First-principles data

Crystal & Space group & Case & Method & Remark & Result & observed \\
\hline
diamond (C) & - & - & GGA-PBEsol & - & atomic volume 6 Å³/atom & volume = 5.67 Å³/atom (diffraction) \\
W4Mo & Fmmm & (010) surface, 8.9 Å film & optB88-vdW & doubtful: it includes the strain energy of another functional's geometry & surface energy σ 3.4 J m⁻² & - \\
YTaO$_{4}$ & #4 & N$_{O}$ (next to 3 O, 2 Ta and 2 Y), 1 in 16 & GGA-PBEsol & - & total magnetic moment per cell 1 μ_B; max. atomic spin moment m$_{s}$ 0.504 μ_B & - \\
YVO4 & I41/amd & (110) surface, 10.1 Å film & GGA-PBEsol & - & ionization potential (IP) 7.6 eV & - \\
β-GaN & - & P$_{N}$, 1 in 27 & r²SCAN & - & length of lattice vector a 4.534 Å; average nearest-neighbor distance at the 4-coordinate dopant site 2.188 Å; relative change in volume per atom 2.451 % & - \\
(110)-oriented Na$_{2}$LiGaAs$_{2}$ surface & #64 & 13.9 Å film & PBE0@PBE & - & ionization potential (IP) 4.8 eV & - \\
cubic ZrN & - & Hf$_{Zr}$, 1 in 16 & DFT-LDA & - & mean density of states in a window of roughly ±0.4 eV centred on E$_{F}$ 0.303 states/eV per atom & - \\
(111)-oriented fluorite-type CoSi$_{2}$ surface & #225 & 6.1 Å film & GGA-PBEsol & - & mean density of states in a window of roughly ±0.2 eV centred on E$_{F}$ 0.549 states/eV per atom & - \\
ordered W$_{0.5}$Mo$_{0.5}$Te$_{2}$ & #187 & under -1.5% of biaxial strain in the (0001) plane & rev-vdW-DF2 & - & theoretical largest gap near E$_{F}$ 0.701 eV; theoretical HOMO-LUMO energy gap ΔE$_{HL}$ 0.701 eV & - \\
Zr$_{2}$Ag & - & film, in (001) orientation,, about 12 Å thick, with Ti for the outermost Zr & r²SCAN & doubtful & mean density of states in a window of roughly ±0.2 eV centred on E$_{F}$ 0.724 states/eV per atom; spin polarisation near the Fermi level 12.83 % & - \\
(11$\bar{2}$0)-oriented BeMgO$_{2}$ surface & #156 & 7.6 Å film & MACE-MPA-0+D3(BJ) (machine-learned potential) & - & surface energy σ 0.9 J m⁻² & - \\
TiGe2O6 & C2/c & (001) surface, 10.5 Å film & GGA-PBEsol & - & theoretical E$_{g}$ (direct) 2.760 eV & - \\
WSSe & Cm & sheet, 2 layers & HSE06@PBE & doubtful & electron affinity 3.5 eV & - \\
TiSi & #65 & Ta$_{Ti}$, 1 in 16 & r²SCAN & - & length of lattice vector a 3.618 Å; cell parameter along the b axis 4.224 Å; unit cell dimension c 3.798 Å; average nearest-neighbor distance at the 12-coordinate dopant site 2.770 Å; relative change in volume per atom 0.589 % & - \\
(110)-oriented L10 MnGa surface & #123 & 7.6 Å film & GGA-PBEsol & - & workfunction 4.6 eV & - \\
TaW$_{2}$Si$_{6}$ & #12 & - & rev-vdW-DF2 & - & mean density of states in a window of roughly ±0.4 eV centred on E$_{F}$ 0.220 states/eV per atom & - \\
(110)-oriented rock salt MgO surface & - & 10.4 Å film & PBE+D3(BJ) & - & ionization potential (IP) 4.8 eV & MgO (Fm-3m): ionisation energy = 9.1 eV (UPS) \\
ordered Sb$_{2}$Se$_{1.5}$Te$_{1.5}$ & #12 & - & PET-OMat-S (machine-learned potential) & - & atomic volume 32 Å³/atom & - \\
ordered Ge$_{0.5}$Sn$_{2.5}$N$_{4}$ & #6 & - & GGA-PBEsol & doubtful: the gap is so narrow that the bands may be inverted & electron band mass 0.11 m_0 & - \\
TiNbMn$_{2}$Fe$_{2}$ & #36 & - & GGA-PBEsol & doubtful: it includes the strain energy of another functional's geometry & mixing enthalpy with respect to P63mc TiNbFe$_{4}$ and P63mc TiNbMn$_{4}$ 5.555 meV per atom & - \\
bulk Janus 3R-MoSSe & - & - & revTPSS & doubtful: it includes the strain energy of another functional's geometry & enthalpy of formation -0.8 eV atom⁻¹ & - \\
ordered AlAs$_{0.5}$P$_{0.5}$ & #115 & - & HSEsol & - & theoretical band gap 1.8 eV & - \\
theta-Al$_{2}$O$_{3}$ & - & - & HSE & - & theoretical band gap 6.2 eV & band gap = 7.4 eV (θ) \\
(11$\bar{2}$0)-oriented Bh CoPt surface & #187 & 6.7 Å film & PET-OMat-S (machine-learned potential) & - & surface energy σ 2.2 J m⁻² & - \\
(11$\bar{2}$0)-oriented Al$_{4}$C$_{2}$Si surface & #166 & 3.6 Å film & GGA-PBE & - & surface energy σ 1.1 J m⁻² & - \\
In2TeSe & Cm & sheet, 1 layer & DFT-LDA & - & electron band mass 0.16 m_0 & - \\
TaSnS2Se2 & Pm & Cl substituting for S (next to 2 Sn and 1 Ta), 1 in 8 & PBE+D3(BJ) & - & length of lattice vector a 5.824 Å; cell parameter along the b axis 3.613 Å; unit cell dimension c 6.685 Å; average nearest-neighbor distance at the 3-coordinate dopant site 2.770 Å; relative change in volume per atom 1.853 % & - \\
Al$_{3}$PAs$_{2}$ & #9 & - & GGA-PBEsol & - & theoretical band gap 1.3 eV & - \\
(11$\bar{2}$0)-oriented ordered CdSe$_{0.5}$Te$_{0.5}$ surface & #156 & 9.1 Å film & revPBE & doubtful: it includes the strain energy of another functional's geometry & surface energy σ 0.1 J m⁻² & - \\
PtNiGeSi & #31 & - & GGA-PBE & - & mean density of states in a window of roughly ±0.2 eV centred on E$_{F}$ 0.287 states/eV per atom & - \\
Si2N2O & Cmc21 & (110) surface, 14.2 Å film & HSE06@PBE & - & ionization potential (IP) 7.7 eV & - \\
(111)-oriented MnCo$_{3}$ surface & #221 & 5.9 Å film & GGA-PBEsol & doubtful & avg. NN distance r$_{NN}$ 2.371 Å; z$_{max}$ − z$_{min}$ of the slab's atomic positions 3.875 Å; separation of the closest pair of atoms 2.361 Å & - \\